{"formula": "Ga1 In1 O4 Zn1", "sg": "R3m", "case": "+3% shear strain between [0001] and [11-20]", "xc": "GW (G0W0 from r²SCAN)", "computed minimum vertical band gap [eV]": 3.091, "experiment": "unstrained Ga1 In1 O4 Zn1 (R-3m): band gap = 3.5 eV (single crystal)"}
{"formula": "ordered Ga0.8Al0.2P0.4As0.6", "sg": "R3m", "xc": "HSE06", "computed minimum vertical band gap [eV]": 1.902, "hole conductivity effective mass (directional harmonic mean) [m_0]": 0.193}
{"formula": "In3Ga2Al2N7", "sg": "I-4m2", "xc": "vdW-DF3-opt1", "computed minimum vertical band gap [eV]": 0.690}
{"formula": "Be3N2", "sg": "P63/mmc", "xc": "LDA", "computed minimum vertical band gap [eV]": 4.774, "experiment": "Be3N2 (Ia-3): band gap = 3.8 eV (film, ellipsometry)"}